Calculated properties

| compound | space group | system | experimental value | theory | result |
|---|---|---|---|---|---|
| tetragonal NiAuGa4(101) slab | No. 123 | spin-unpolarized | - | DFT-r2SCAN | surface energy 1.02 J/m2 |
| orthorhombic ZnAlAsS | No. 25 | - | - | DFT-r2SCAN | volume 21.2 Å³/atom |
| Ga | Fm-3m | - | Ga (Cmcm): volume = 18.63 Å³/atom (220 K, diffraction) | r2SCAN+rVV10 | volume 17.6 Å³/atom |
| orthorhombic CaNiGa4 | No. 63 | - | - | DFT-r2SCAN | computed band gap 0.00 eV |
| tetragonal RbIF4(102) slab | No. 140 | - | - | r2SCAN+rVV10 | surface energy 0.28 J/m2 |
| tetragonal AgMg2AlTe4 | No. 121 | temperature: 300, mass of: Al, mass: 107.9 | - | Boltzmann equation in r2SCAN+rVV10, with Al's mass set to 107.9 | share of the lattice thermal conductivity that is tunnelling between modes at 300 K by the Boltzmann equation in r2SCAN, with one element's mass changed 2.60 %; share of the heat-carrying phonons' scattering that is by four-phonon collisions at 300 K by the Boltzmann equation in r2SCAN, with one element's mass changed 24.8 %; free path beyond which half of the heat is carried at 300 K by the Boltzmann equation in r2SCAN, with one element's mass changed 94.2 nm; lattice thermal conductivity along a at 300 K by the Boltzmann equation in r2SCAN, with one element's mass changed 2.69 W/(m K); lattice thermal conductivity along b at 300 K by the Boltzmann equation in r2SCAN, with one element's mass changed 2.69 W/(m K); lattice thermal conductivity along c at 300 K by the Boltzmann equation in r2SCAN, with one element's mass changed 2.59 W/(m K) |
| hexagonal InGaSe3 | No. 169 | - | - | r2SCANh | computed least direct gap 2.43 eV; computed band gap with spin-orbit coupling 2.35 eV; density 5.15 g/cm³; energy above competing phases -11 meV/atom |
| orthorhombic Tb2(CN2)NBr | No. 65 | - | - | DFT-r2SCAN | bulk modulus 93 GPa |
| Cr2AlC MAX phase | No. 194 | - | shear modulus = 121 GPa (ceramic), Young's modulus = 288 GPa | DFT-r2SCAN | shear modulus 134 GPa; Young's modulus 317 GPa |
| tetragonal SmCuIn2 | No. 139 | - | - | DFT-r2SCAN | volume 22.0 Å³/atom |
| tetragonal Y5BSe4 | No. 87 | - | - | DFT-r2SCAN | volume 23.3 Å³/atom |
| half-Heusler ScAuSn | - | - | - | DFT-HSE06 | computed least direct gap 1.72 eV |
| hexagonal GdRu3B2 | No. 191 | - | - | r2SCAN, with independent particles | film's extinction coefficient k at 248 nm 2.18; film's refractive index n at 248 nm 1.91 |
| TiGeO4 | Cmmm | pH: 7 | - | a Pourbaix diagram (r2SCAN, with tabulated energies of ions and oxides) | driving force to decompose in water at pH 7 and 1.23 V 0.02 eV per atom; share of its atoms other than O and H that dissolve or leave as gas at pH 7 and 1.23 V 50 %; volume of the solids with oxygen that it turns into at pH 7 and 1.23 V, over its own 0.5 |
| cubic MgRh3H | No. 221 | - | - | DFT-r2SCAN | magnetic moment 0.00 μB/atom |
| LiSb3O8 | P21/c | - | - | DFT-HSE06 | computed band gap 3.18 eV |